First-principles data

hexagonal Na3Sb (space group No. 194) was studied in optB86b-vdW, where its formation energy per atom equals -0.46 eV per atom. Experimentally, it has a formation enthalpy of -0.588 eV/atom (hexagonal, 298 K).
Within r2SCAN+rVV10, ceria (CeO2) (space group Fm-3m) is found to have a lattice parameter a of 5.422 Å. In experiments on it, a = 5.412 Å (fluorite, powder, calcined at 900 °C, XRD).
Nb4AlC3 MAX phase was studied in revPBE+D3, where its rigidity modulus μ of the isotropic aggregate equals 164 GPa, its isotropic modulus of elasticity E equals 399 GPa, its Poisson's ratio of a randomly oriented polycrystal equals 0.220, its elastic stiffness constant C11 equals 457 GPa, its elastic stiffness constant C12 equals 134 GPa and its elastic stiffness constant C13 equals 146 GPa. Experimentally, Nb4AlC3 (P63/mmc) has a shear modulus of 127 GPa (413 MAX phase), a Young's modulus of 306 GPa (413 MAX phase) and a Poisson's ratio of 0.2 (413 MAX phase).
Within MS2, monazite-type CePO4 is found to have a mean atomic volume of 12.5 Å3/atom. In the lab, CePO4 (P21/c) shows a volume of 12.50 Å³/atom (diffraction).
Within HSE06, Co3Al2Si3O12 (space group Ia-3d) is found to have a lattice parameter a of 11.450 Å. Experiment gives Co3Al2Si3O12 (Ia-3d) a = 11.46 Å (diffraction).
Within vdW-DF3-opt2, C15 CaAl2 (space group Fd-3m) is found to have a mean atomic volume of 20.9 Å3/atom. As measured, it has a volume of 21.49 Å³/atom (diffraction).
LuNiSi3 (space group No. 65) was studied in B3LYP, where its formation energy per atom equals -0.52 eV per atom.
Within vdW-DF2, orpiment (As2S3) is found to have a P-wave velocity of 2.88 km/s, a transverse sound velocity of 1.53 km/s and a T_D of 150 K. When As2S3 (amorphous) is measured, the longitudinal speed of sound is 2.6 km/s (298 K), the transverse speed of sound is 1.49 km/s (290 K) and the Debye temperature is 165 K (low-temperature limit).
L12 FePd3 (space group No. 221) was studied in AM05, where its spin magnetic moment of Fe equals 3.29 Bohr magnetons and its spin magnetic moment of Pd equals 0.36 Bohr magnetons. In the lab, it shows an ordered moment of 2.72 μB (Cu3Au type, for Fe, ordered state) and an ordered moment of 0.51 μB (powder, for Pd, 300 K, neutron diffraction with magnetization).
Within revTPSS, perovskite KCuF3 (space group I4/mcm) is found to have a spin magnetic moment of Cu of 0.66 Bohr magnetons. When KCuF3 (I4/mcm) is measured, the ordered moment is 0.49 μB (for Cu, neutron diffraction).
Within PBE+D3, Fe2CoGa (space group F-43m) is found to have a formation energy per atom of -0.18 eV per atom.
Within AM05, calcite-type FeBO3 (remark: without LO-TO splitting) is found to have a maximum zone-center phonon frequency (no LO-TO splitting) of 1174 cm⁻¹.
Within LDA, BaMn2As2 (space group I4/mmm) is found to have a spin magnetic moment of Mn of 1.53 Bohr magnetons. As measured, it has an ordered moment of 3.88 μB (tetragonal ThCr2Si2-type, for Mn, 10 K, neutron powder diffraction).
Within HSE06, Ag2MoO4 (space group No. 227) is found to have a formation energy per atom of -1.18 eV per atom. Experimentally, it has a formation enthalpy of -840.6 kJ/mol (298.15 K).
Pb2Nb2O3(SeO3)4 (space group No. 15) (structure relaxed at the r²SCAN level) was studied in mBJ, where its calculated direct band gap equals 3.13 eV.
α-Na3PS4 was studied in HSEsol (remark: without LO-TO splitting), where its maximum zone-center phonon frequency (no LO-TO splitting) equals 583 cm⁻¹. When it is measured, the highest zone-centre phonon is 570 cm⁻¹ (powder, 100 K, Raman).
antifluorite Mg2Sn was studied in HSE06+D3, where its ε(0) equals 20.9. In experiments on it, the static permittivity is 23.75.
Within B3LYP, double perovskite Ba2GdNbO6 (space group No. 87) is found to have a mean atomic volume of 15.7 Å3/atom. Experimentally, it has a volume of 15.33 Å³/atom (diffraction).
Within RPBE, defect stannite HgIn2Te4 is found to have a bulk modulus of 17 GPa. Experimentally, it has a bulk modulus of 29.9 GPa (defect stannite, single crystal, 77 K, ultrasonic).
Within SCAN, chalcopyrite AgGaTe2 is found to have a lattice parameter a of 6.321 Å and a unit-cell parameter c of 12.090 Å. In the lab, it shows a = 6.29, c = 11.94 Å.
α-KLuW2O8 was studied in PBE+D3, where its lattice parameter a equals 10.705 Å, its unit-cell edge length b equals 10.276 Å, its unit-cell parameter c equals 7.521 Å and its unit-cell angle β equals 130.97 degrees. Experimentally, it has a = 10.576, b = 10.214, c = 7.487 Å (single crystal, single-crystal X-ray diffraction, on the paper's own axes).
Within HSE06+D3, half-Heusler TiNiSn is found to have a bulk modulus of 157 GPa. Experimentally, it has a bulk modulus of 124.9 GPa.
Within r2SCAN+D3, Eu3In2P4 (space group Pnnm) is found to have a formation energy per atom of -1.06 eV per atom.
Within SCAN, BGO (Bi4Ge3O12) is found to have a bulk modulus of 61 GPa.